Calculated properties

[HSE06@PBE] Mg4S2SeTe (P3m1): computed bandgap = 2.22 eV
[PW91] NbP (I41md, No. 109), (110) face, 3.5 Å film: computed bandgap = 0.00 eV [experiment: bulk NbP (I41md): band gap 0 eV (a metal, no gap)]
[DFT-PBEsol] zinc-blende HfC: computed bandgap = 0.19 eV
[HSE06@PBE] matlockite-type SrFI: computed bandgap = 5.26 eV